According to HSE06+D3, AlSeBr [R3m] has a calculated minimum direct band gap of 3.86 eV, a calculated fundamental gap including spin–orbit effects of 3.65 eV, a density of 3.90 g/cm^3 and an E_compound − E_competing phases of 14 meV/atom. Experiment gives AlSeBr (monoclinic, P21/m) a density of 2.98 g/cm³.
According to HSE, ZnIn2SnAs4 [I-42m] has a calculated minimum direct band gap of 0.38 eV.
According to HSE, CdTe has a calculated minimum direct band gap of 1.49 eV, a density of 5.61 g/cm^3 and an E_compound − E_competing phases of -357 meV/atom. Experiment gives CdTe (F-43m) a band gap of 1.45 eV (bulk) and a density of 5.87 g/cm³ (cubic, 300 K).
At the HSE level, AlSiSe [R-3m] shows a calculated minimum direct band gap of 2.38 eV.
According to HSE, tetragonal YOF [P4/nmm] has a calculated minimum direct band gap of 6.89 eV. As measured, YOF (R-3m) has a band gap of 7.2 eV (powder).
At the HSE level, AgMgGaSe3 [Cm] shows a calculated minimum direct band gap of 1.36 eV.
At the HSE level, Cu2GaBS4 [I-4] shows a calculated minimum direct band gap of 3.08 eV.
According to HSE, TiSnSi2Se6 [P-31c] has a calculated minimum direct band gap of 1.15 eV.
According to r²SCAN, triclinic WO3 has a calculated minimum direct band gap of 2.10 eV. As measured, it has a band gap of 2.75 eV (triclinic delta).
According to HSE, RhIr3S6 [R3] has a calculated minimum direct band gap of 2.01 eV, a density of 8.96 g/cm^3 and an E_compound − E_competing phases of 0 meV/atom.
According to r2SCANh, GaTh3N5 [Pnma] (non-spin-polarized) has a calculated minimum direct band gap of 2.35 eV and a density of 10.56 g/cm^3.
At the HSE level, fluorite-type MnF2 shows a calculated minimum direct band gap of 5.31 eV. In the lab, MnF2 (rutile, P42/mnm) shows a band gap of 9.0 eV.